Computed values

When Bi2Mg9Te6 (space group #5) is calculated with r2SCAN+rVV10, the atomic volume is 33.5 Å³/atom.

When YGa3Ge (space group #12) is calculated with r2SCAN, the atomic volume is 19.7 Å³/atom.

We ran r2SCAN on MnV2O4 (space group #141) and found that its atomic volume is 10.9 Å³/atom. Measurements on MnV2O4 (Fd-3m) find a volume of 11.04 Å³/atom (diffraction).

We ran r2SCAN on Cs40Na10CrAg9Bi20 (space group #2) and found that its atomic volume is 47.6 Å³/atom.